DFT results

Crystal  Symmetry  Functional  Remark  Result  experimental value
TlScTe2  R-3m  PBE  -  ΔE_f -0.93 eV atom⁻¹  -
cubic BaSnO3  -  PBE  -  cell volume per atom 14.6 A^3/atom  volume 13.87 Å³/atom (diffraction)
copper aluminum sulfide (CuAlS2)  #62  PBE  -  magnetic moment 0.00 μB/atom  -
titanium cobalt hydride (TiCoH6)  #216  r2SCAN  -  highest magnetic moment on any atom 0.29 μB; μ_0M 0.00 T; magnitude of the spin polarization at the Fermi level 0.0 %; energetic preference for ferromagnetism over the lowest-lying alternative ordering -6 meV per magnetic atom  -
sodium aluminum telluride (NaAlTe2)  #152  HSEsol  -  magnetic moment 0.00 μB/atom  -
CsAlO2  Fd-3m  HSE06  -  calculated min. direct gap 6.15 eV  -
cesium titanium chloride (CsTiCl4)  #123  r2SCAN+U+rVV10  the magnetic order is undecided  highest magnetic moment on any atom 0.82 μB; μ_0M 0.00 T  -
Cr5TeI8  C2/m  r2SCAN  -  highest magnetic moment on any atom 3.71 μB; μ_0M 0.00 T; energetic preference for ferromagnetism over the lowest-lying alternative ordering -12 meV per magnetic atom  -